{"compound": "orthorhombic Sr₂Hg", "space_group": "Pnma, orthorhombic", "method": "r²SCAN", "volume [Å³ per atom]": 38}
{"compound": "cubic La₃Pb", "space_group": "Pm-3m, cubic", "method": "r²SCAN", "volume [Å³ per atom]": 33}
{"compound": "BaAlF5", "space_group": "P212121", "method": "r²SCAN", "volume [Å³ per atom]": 13, "measured": "volume 13.55 Å³/atom (diffraction)"}
{"compound": "orthorhombic SrCu₂GeSe₄", "space_group": "I222, orthorhombic", "method": "r2SCAN+rVV10", "volume [Å³ per atom]": 23}